triclinic Ag5Zn2 (P-1, triclinic) / PET-MAD-S 1.6 (machine-learned potential) / volume per atom: 16.4 Å^3/atom
trigonal FePtPd2 (P3m1, trigonal), moments aligned in the same direction / optB86b-vdW / volume per atom: 14.4 Å^3/atom
monoclinic VMo2NbO8 (P2/m, monoclinic), ε_biax = +1% in the (100) plane / r2SCAN / volume per atom: 10.9 Å^3/atom
orthorhombic NbNiGe (Pnma, orthorhombic), ε_biax = -2% in the (001) plane / PET-MAD-S 1.6 (machine-learned potential) / volume per atom: 13.9 Å^3/atom
tetragonal CdCrRh4Ga2 (P4/mmm, tetragonal) / HSE06 / volume per atom: 14.2 Å^3/atom
AlIn (Amm2) / GAM / volume per atom: 20.5 Å^3/atom
tetragonal IrNiCu3Al5 (P4mm, tetragonal) / PBEsol / volume per atom: 12.7 Å^3/atom
C3H9Br2IS (C2/c) / HSE06 / volume per atom: 17.3 Å^3/atom [experiment: volume = 15.46 Å³/atom (293 K, diffraction)]
monoclinic CrFe2S4 (Cm, monoclinic) / r2SCAN (remark: doubtful: the cells may be in different spin or electronic states, so their differences needn't come from the stated change) / volume per atom: 16.6 Å^3/atom
rhombohedral potassium tribromide (R-3m, rhombohedral) / PBEsol / volume per atom: 46.0 Å^3/atom
tetragonal Cu5SnSi (P4/mmm, tetragonal), -2% uniaxial strain parallel to [110] / PET-OMat-S (machine-learned potential) / volume per atom: 14.2 Å^3/atom
monoclinic Ag2CuAu9 (C2/m, monoclinic) / r2SCAN / volume per atom: 17.1 Å^3/atom
SnGe4C (Cm), -1% uniaxial strain along [001] / PBEsol / volume per atom: 20.2 Å^3/atom
A15 V3Co / PET-OMat-S (machine-learned potential) / volume per atom: 12.5 Å^3/atom
orthorhombic Sn5C4O (Immm, orthorhombic) / HSE06 / volume per atom: 13.7 Å^3/atom
La4Ag2CdGa (R-3m) / BEEF-vdW / volume per atom: 29.0 Å^3/atom
orthorhombic Pt5ZnAl2 (Cmmm, orthorhombic) / PET-OMat-S (machine-learned potential) / volume per atom: 14.8 Å^3/atom
tetragonal Zr5IrGa2 (I4/mmm, tetragonal) / r2SCAN+SOC / volume per atom: 19.2 Å^3/atom
tetragonal BaPtCdGa2 (I-4m2, tetragonal) / PBEsol / volume per atom: 22.4 Å^3/atom
Ga2AlB2As5 (Cm), +0.5% biaxial strain in the (010) plane / MACE-MPA-0 (machine-learned potential) / volume per atom: 19.5 Å^3/atom
TiSnTaS6 (P3m1), +1% uniaxial strain along [11-20] / optB88-vdW / volume per atom: 21.0 Å^3/atom
monoclinic Pb2HgSn3S6 (C2/m, monoclinic) / r2SCAN / volume per atom: 25.8 Å^3/atom
tetragonal CaPdSn6 (P4/mmm, tetragonal) / PET-OMAD-S (machine-learned potential) / volume per atom: 27.1 Å^3/atom
tetragonal Ba2Al2O5 (P4/mmm, tetragonal), under 10 GPa pressure / HSE06 / volume per atom: 12.4 Å^3/atom